TiAs2S6 in R3, #146
functional: r2SCAN+D3(BJ)
cell volume per atom: 24 A^3/atom

Cd4S3O in P-43m, #215
functional: r2SCAN+rVV10
remark: doubtful: it includes the strain energy of another functional's geometry
mixing energy relative to CdS and CdO in the F-43m structure: 39.23 meV per atom

CdHgO2 in P63/mmc
functional: r2SCAN
cell volume per atom: 16 A^3/atom
measured: CdHgO2 (C2/m): volume = 15.04 Å³/atom (diffraction)

Rh3Ge2 in P-3m1
functional: PBEsol
product of resistivity and electron mean free path in the ab plane: 14.59 10⁻¹⁶ Ω m²
(ρλ)_c: 14.42 10⁻¹⁶ Ω m²
ν_VRH: 0.337
longitudinal wave velocity of the polycrystalline aggregate: 5.423 km/s
transverse wave speed c_T in a polycrystalline solid: 2.690 km/s
Debye temperature from elastic constants: 366.2 K

AgF2H in P63/mmc, #194, under +1.5% shear between [1-100] and [0001]
functional: r2SCAN+D3(BJ)
ΔE vs. the undeformed cell: 0.010 meV per atom
σ_shear: 0.018 GPa

PtTiSSe3 in P3m1, #156
functional: BEEF-vdW
remark: doubtful: it relaxed to a cell whose proportions differ from the given one's by over 8%
cell volume per atom: 24 A^3/atom

α-tin(II) sulfide in Pnma, #62, +2% (100) biaxial strain
functional: r2SCAN
cell volume per atom: 26 A^3/atom
measured: unstrained SnS (Pnma): volume = 24.54 Å³/atom (diffraction)

PbSrN2 in I-42d, #122
functional: PET-OMat-S+D3(BJ) (machine-learned potential)
frequency of the lowest Γ-point optical mode (negative values denote imaginary frequencies): 121.4 cm^-1

NiRu2W in P4/mmm, #123
functional: r2SCAN+rVV10
density of states within about 0.2 eV of the Fermi energy: 0.515 states/eV per atom
average Fermi velocity: 5.087 10⁵ m/s

NbTiGeC in P63mc, #186
functional: PET-MAD-S 1.6 (machine-learned potential)
remark: without LO-TO splitting
highest optical phonon frequency at Γ: 620 cm^-1

WYN3 in R3c, #161, external pressure of 2.5 GPa
functional: PET-OMat-S+D3(BJ) (machine-learned potential)
cell volume per atom: 12 A^3/atom

LaAg4Ba in F-43m, #216
functional: BEEF-vdW
density of states within about 0.2 eV of the Fermi energy: 1.022 states/eV per atom

InScOSe2 in P4/nmm, #129
functional: MS1
ΔH_f: -1.7 eV/atom

InAl7Cu2Ag2 in Fmm2, #42
functional: r2SCAN
average distance between Al and its 10 nearest neighbours: 2.821 Å

MgBe3S2Te2 in Amm2
functional: PBEsol
bulk modulus B_0: 60 GPa

SrBaK2I6 in R3, #146
functional: LAK
remark: doubtful: it includes the strain energy of another functional's geometry
ΔH_f: -2.0 eV/atom

PbCdTe2 in P3m1
functional: rVV10
calculated band gap: 0.5 eV

La2AgCu in P4/mmm
functional: LDA
ΔH_f: -0.2 eV/atom

Na2Hf2O5 in C2/m, +1.5% uniaxial strain along [100]
functional: PBEsol
remark: without LO-TO splitting
highest optical phonon frequency at Γ: 800 cm^-1

AlIn2P2As in P3m1, #156
functional: PBEsol
remark: doubtful
direction-averaged optical dielectric constant: 10.87
lattice thermal conductivity at room temperature, averaged over x, y and z: 31.27 W/(m K)
κ_L (⊥ c, 300 K): 33.89 W/(m K)
c-axis phonon thermal conductivity κ_ph at room temperature: 26.01 W/(m K)
direction-averaged lattice contribution to the thermal conductivity at room temperature with every element isotopically pure: 31.37 W/(m K)
direction-averaged n(0): 3.297

AlRhRu4Mo2 in R-3m, #166
functional: MACE-MPA-0 (machine-learned potential)
C44: 74.32 GPa
ν_VRH: 0.365
longitudinal wave velocity of the polycrystalline aggregate: 6.425 km/s
transverse wave speed c_T in a polycrystalline solid: 2.960 km/s
Debye temperature from elastic constants: 406.7 K

BaNiO3 in P63mc, +1.6% uniaxial strain along [1-100]
functional: PBEsol
remark: without LO-TO splitting
highest optical phonon frequency at Γ: 639 cm^-1

NiIrZrLi in F-43m, #216
functional: SevenNet-l3i5 (machine-learned potential)
remark: without LO-TO splitting
highest optical phonon frequency at Γ: 420 cm^-1

C4BiSbO6 in Cm
functional: HSE06+D3
density: 4.718 g cm⁻³
mean nearest-neighbor separation: 1.512 Å
a-axis lattice constant: 10.10 Å
unit cell dimension b: 7.795 Å
lattice parameter c: 4.260 Å
angle between the a and c axes of the conventional cell: 94.43 degrees

Sn3GeO8 in Cmmm
functional: HISS+SOC
cell volume per atom: 11 A^3/atom

BiSb3S4Te2 in Pm, #6
functional: rVV10
remark: doubtful
hole effective mass m_h* harmonically averaged over directions: 0.474 m_0

In2AgLiTe4 in I-4, #82
functional: PBEsol
remark: doubtful
direction-averaged optical dielectric constant: 9.335
direction-averaged n(0): 3.055

Lu2B in Fm-3m, #225
functional: HSE06
calculated band gap: 0.0 eV

Sn3AgBa in I4mm, #107, in the unit cell of BaCuSn3
functional: r2SCAN
density of states within about 0.2 eV of the Fermi energy: 0.218 states/eV per atom

GaAu2Sc in Fm-3m, #225
functional: PBEsol
density of states within about 0.2 eV of the Fermi energy: 0.422 states/eV per atom
average Fermi velocity: 7.565 10⁵ m/s
Hill shear modulus: 15.63 GPa
isotropic Young's modulus in the Voigt–Reuss–Hill (VRH) scheme: 44.99 GPa
C11: 129.7 GPa
C12: 121.0 GPa

Al2Ta in P4/nmm, #129
functional: PBEsol
cell volume per atom: 17 A^3/atom

MoTiN in P4/nmm, #129
functional: r2SCAN+SOC
ΔH_f: -1.2 eV/atom